Calculated properties

Within an estimate of Ce³⁺'s light (PBEsol ΔSCF and a learned potential's force constants), calcite lutetium borate is found to have an estimated Stokes shift for trivalent cerium of 0.13 eV and an estimated bandwidth of each component of the Ce³⁺ emission doublet at room temperature of 159 meV.